{"compound": "orthorhombic TaNbRh2In", "space_group": "Cmcm, orthorhombic", "method": "optPBE-vdW", "computed band-gap energy [eV]": 0.00}
{"compound": "cubic LiBeP", "space_group": "F-43m, cubic", "method": "DD-r2SCANH", "computed band-gap energy [eV]": 2.05}
{"compound": "rhombohedral Hf3N", "space_group": "R-3c, rhombohedral", "method": "BLYP", "computed band-gap energy [eV]": 0.00}
{"compound": "hexagonal NaSrAt3", "space_group": "P6_3/mmc, hexagonal", "system": "P = 3 GPa", "method": "rev-vdW-DF2", "computed band-gap energy [eV]": 1.34}
{"compound": "tetragonal BaTiN2", "space_group": "P4/nmm, tetragonal", "method": "WC", "computed band-gap energy [eV]": 0.53}
{"compound": "monoclinic GaAl3PSb3", "space_group": "Pm, monoclinic", "system": "lattice parameters set to GaAl3PAs3 values", "method": "HSE06 hybrid DFT", "computed band-gap energy [eV]": 0.80}
{"compound": "cubic PdSn2", "space_group": "Fm-3m, cubic", "method": "M06-SX", "computed band-gap energy [eV]": 0.00, "experimental value": "PdSn2 (I41/acd): band gap = 0 eV (a metal, no gap)"}
{"compound": "cubic LiCdCl3", "space_group": "Pm-3m, cubic", "method": "LAK", "computed band-gap energy [eV]": 3.00}
{"compound": "tetragonal ZrTi3Au4", "space_group": "P4mm, tetragonal", "method": "HISS", "computed band-gap energy [eV]": 0.00}
{"compound": "double antiperovskite Na6OSI2", "method": "RS-DDH", "computed band-gap energy [eV]": 4.21}
{"compound": "tetragonal ZrTiPt", "space_group": "I4mm, tetragonal", "method": "MS2", "computed band-gap energy [eV]": 0.00}
{"compound": "monoclinic Bi3SbSe2Te4", "space_group": "Pm, monoclinic", "method": "r2SCAN+rVV10", "computed band-gap energy [eV]": 0.42}